compound	space group	case	measured	theory	remark	result
ZrIrCoAl	F-43m	-	-	HSE06	-	energy of formation -0.98 eV/atom
RbNaPtF6	P312	-	-	SevenNet-0 (machine-learned potential)	-	shear modulus (Hill average) 8.12 GPa; Young's modulus (Hill average) 21.45 GPa; elastic constant C11 35.53 GPa; elastic constant C12 20.24 GPa; elastic constant C13 12.51 GPa; elastic constant C33 24.83 GPa
Ca$_3$Sc$_2$O$_6$ (calcium scandium oxide)	#139	-	-	LDA	-	mean electron mass 1.44 m_e
Pd2PtIn3	P-3m1	-	-	LAK	-	volume 18.9 Å³/atom
CaCuTeF	#129	-	-	PBEsol+SOC	-	mean electron mass 0.24 m_e
Cd$_5$SSe$_4$	#119	-	-	PBEsol	doubtful	mean electronic relative permittivity 7.843; mean lattice thermal conductivity at 300 K 7.122 W/(m K); lattice thermal conductivity across the c axis at 300 K 7.562 W/(m K); mean lattice thermal conductivity at 300 K with a single isotope of each element 7.296 W/(m K); long-wavelength refractive index (mean over directions) 2.800
Ca-Cu-Al-Sn compound Ca$_3$CuAl$_3$Sn$_2$	#189	-	-	PET-OMAD-S (machine-learned potential)	-	shear modulus (Hill average) 37.85 GPa; Young's modulus (Hill average) 92.25 GPa; elastic constant C11 96.97 GPa; elastic constant C12 29.47 GPa; elastic constant C13 37.20 GPa; elastic constant C33 90.19 GPa
CdHg2Zn3S6	Pmm2	-	-	Stillinger-Weber (force field)	-	volume 22.3 Å³/atom
Sr$_2$ZnO$_2$Br$_2$	#12	-0.5% equibiaxial strain in (100)	-	r2SCAN	-	lattice constant a 11.52 Å; lattice constant b 3.996 Å; lattice constant c 7.824 Å; density 4.699 g/cm³; mean distance to the nearest neighbour 2.360 Å; shortest distance from O to its first shell of neighbours 1.792 Å
CaO2	C2/c	-	-	PBE0-1/3	-	computed band gap 6.97 eV
YMnCo4	F-43m	-	-	HSE06	-	volume 14.7 Å³/atom
Ru$_2$O$_2$IBr$_3$	#1	-	-	optB88-vdW	-	density of states within about 0.2 eV of the Fermi level 0.345 states/eV per atom
WRu2Zn	P4/mmm	-	-	LDA	-	density of states within about 0.2 eV of the Fermi level 0.527 states/eV per atom; mean Fermi velocity 3.775 10⁵ m/s; Drude plasma energy (mean over directions) 4.443 eV; Drude plasma energy (in the basal plane) 5.276 eV; Drude plasma energy (along c) 1.881 eV; resistivity times mean free path, ρλ (mean over directions) 12.27 10⁻¹⁶ Ω m²
InSbSSe$_2$	#156	shear strain of +3% between the [11$\bar{2}$0] and [1$\bar{1}$00] directions	-	PET-OMAD-S+D3(BJ) (machine-learned potential)	without LO-TO splitting	top optical phonon 237 cm-1
Sr$_2$NiCuSb$_2$ (strontium nickel copper antimonide)	#187	-	-	HISS+SOC	-	lowest optical phonon at the zone centre (negative if imaginary) 62.39 cm⁻¹
HgCd$_3$Te$_4$ (mercury cadmium telluride)	#121	-	-	PBEsol	-	shear modulus (Hill average) 14.07 GPa; Young's modulus (Hill average) 37.94 GPa; elastic constant C11 52.95 GPa; elastic constant C12 36.05 GPa; elastic constant C13 36.05 GPa
ZnGePAs	#160	-	-	r2SCAN	-	density 4.733 g/cm³; mean distance to the nearest neighbour 2.342 Å; lattice constant a 3.927 Å; lattice constant c 19.22 Å; mean distance from the Ge site to its 4 nearest neighbours 2.446 Å
cubic perovskite strontium ferrate(IV)	-	+3% equibiaxial strain in (110)	unstrained SrFeO3 (cubic perovskite, Pm-3m): highest zone-centre phonon 559 cm⁻¹ (300 K, far-infrared ellipsometry)	PBEsol	without LO-TO splitting	top optical phonon 525 cm-1
CaSb$_2$S$_3$O	#8	-	-	PBEsol	-	volume 24.0 Å³/atom
V$_2$Nb$_3$N$_5$ (vanadium niobium nitride)	#187	-	-	mBEEF	-	density of states within about 0.2 eV of the Fermi level 0.138 states/eV per atom
KIrS$_2$ (potassium iridium sulfide)	#194	-	-	PBEsol on HSE06 bands + spin-orbit coupling	-	electron mobility at 300 K (mean over directions) 119.0 cm²/(V s); electron mobility at 300 K (in the basal plane) 148.6 cm²/(V s); electron mobility at 300 K (along c) 59.86 cm²/(V s); hole mobility at 300 K (mean over directions) 19.38 cm²/(V s); hole mobility at 300 K (in the basal plane) 24.56 cm²/(V s); hole mobility at 300 K (along c) 9.011 cm²/(V s)
IrTeI	#156	-	-	LDA	-	mean electron mass 0.48 m_e
Cs$_4$TlBr$_5$ (cesium thallium bromide)	#79	-	-	LDA	-	mean electronic relative permittivity 2.926; long-wavelength refractive index (mean over directions) 1.711; birefringence (extraordinary less ordinary index) -0.007; lowest optical phonon at the zone centre (negative if imaginary) 25.61 cm⁻¹
Li$_2$BaCaAs$_2$ (lithium barium calcium arsenide)	#164	-	-	PBEsol	-	elastic Debye temperature 327.8 K